First-principles data

monoclinic hafnium zirconium vanadium sulfide (HfZrV2S8) [C2/m] / PBE+D3(BJ) / computed VBM–CBM gap 0.0 eV
β-Si3N4 / HSE06@PBE / computed VBM–CBM gap 5.8 eV [experiment: Si3N4 (amorphous): band gap 5.0 eV (approximate value)]
rhombohedral vanadium cobalt nickel silicide (VCoNiSi3) [R3m] / HSE03 / computed VBM–CBM gap 0.6 eV
SnGeTe4, 2D sheet / HSE06 / computed VBM–CBM gap 0.0 eV
tetragonal copper sulfide (Cu2S) [P43212], (001) facet, 13.0 Å film / PBEsol / computed VBM–CBM gap 0.9 eV [experiment: bulk Cu2S (chalcocite, orthorhombic): band gap 1.2 eV (direct)]
Hf3SeS5, sheet / PBEsol / computed VBM–CBM gap 1.0 eV
trigonal In2AlP2As [P3m1] / PBE / computed VBM–CBM gap 0.5 eV
triclinic Ba2NaAgCu2O4 [P-1] / r2SCAN0 / computed VBM–CBM gap 3.9 eV
tetragonal zinc aluminum gallium selenide (ZnAlGaSe4) [I-4] / HSE06@PBE / computed VBM–CBM gap 2.7 eV
Mn2Ru3 [Immm], (001) surface, 13.3 Å film / PBE (remark: not the ground state) / computed VBM–CBM gap 0.0 eV
CuPt-ordered InGaSb2 (11-20) [R3m], 6.7 Å film / PBE (remark: doubtful: so small a gap may close between the k-points) / computed VBM–CBM gap 0.1 eV [experiment: bulk Ga0.5In0.5Sb (alloy, F-43m): band gap 0.43 eV]
tetragonal Hf2SnSiO8 [I-4m2] / PBE0 / computed VBM–CBM gap 6.1 eV
rhombohedral indium telluride (InTe) [R3m] / HSE06@PBE / computed VBM–CBM gap 0.7 eV [experiment: InTe (I4/mcm): band gap 0.22 eV (polycrystal, optical absorption)]
HfO2 [Pca21] / HSE06@PBE / computed VBM–CBM gap 6.2 eV [experiment: HfO2 (phase not stated): band gap 6.07 eV]
orthorhombic SnGeSe2 [Pmn21] / GW (G0W0@PBE) / computed VBM–CBM gap 0.8 eV
zinc-blende CdS [F-43m], (110) surface, 6.2 Å film / r2SCAN / computed VBM–CBM gap 2.2 eV [experiment: bulk CdS (sphalerite, F-43m): band gap 2.42 eV (298 K)]
hafnium tin sulfide (HfSn3S8), 2D sheet / HSE06@PBE / computed VBM–CBM gap 1.8 eV
wurtzite MgTe (10-10) [P63mc], 16.0 Å film / PBE+D3 / computed VBM–CBM gap 2.3 eV [experiment: bulk MgTe (β, wurtzite, P63mc): band gap 3.49 eV (direct)]
rock-salt RbH / LDA / computed VBM–CBM gap 2.4 eV [experiment: band gap 4.91 eV (powder, optical transmission)]
trigonal aluminum gallium arsenide (Al5GaAs6) [P31m] / HSE06 / computed VBM–CBM gap 2.1 eV
trigonal Ga6P5N [P31m] / HSE06@PBE / computed VBM–CBM gap 1.3 eV
orthorhombic tungsten molybdenum sulfide (WMoS4) [Pmma], 2D sheet, 3 layers / HSE06 / computed VBM–CBM gap 1.6 eV [experiment: WMoS4 (alloy, P63/mmc): band gap 2.2 eV (1 layer, 300 K, scanning tunnelling spectroscopy)]
rhombohedral Bi2Se3 [R-3m], sheet, 2 layers / LDA / computed VBM–CBM gap 0.4 eV [experiment: Bi2Se3 (tetradymite-type layered, R-3m): optical gap 0.52 eV (few layers, film, 6 layers, optical absorption)]
Ni2GeSi, thin (100)-oriented layer, about 9 Å thick / r2SCAN / computed VBM–CBM gap 0.0 eV
orthorhombic tungsten titanium iridium oxide (WTiIr2O8) [Immm], (001) facet, 9.8 Å film / PBEsol+U / computed VBM–CBM gap 0.0 eV
orthorhombic WMoSSe3 [Pmn21], 2D sheet, 4 layers / HSE06@PBE / computed VBM–CBM gap 1.0 eV
rhombohedral silver chromium telluride (AgCrTe2) [R3m], (11-20) facet, 4.1 Å film / PBE / computed VBM–CBM gap 0.0 eV
S-phase MgCuAl2 (001), 7.1 Å film / PW91 / computed VBM–CBM gap 0.0 eV
Cd3SSe2 [Cmc21] / r2SCAN / computed VBM–CBM gap 1.2 eV
orthorhombic palladium silicide (PdSi) [Pmmn], (001) facet, 10.0 Å film / vdW-DF / computed VBM–CBM gap 0.0 eV [experiment: bulk PdSi (B31, Pnma): band gap 0 eV (a metal, no gap)]
GaSe [P63/mmc] / rSCAN / computed VBM–CBM gap 0.0 eV [experiment: GaSe (hexagonal layered, P-6m2): band gap 2.01 eV (300 K, photoluminescence)]
intermetallic CoNiAl2, thin (110)-oriented layer, about 10 Å thick, with In for the outermost Al / LDA / computed VBM–CBM gap 0.0 eV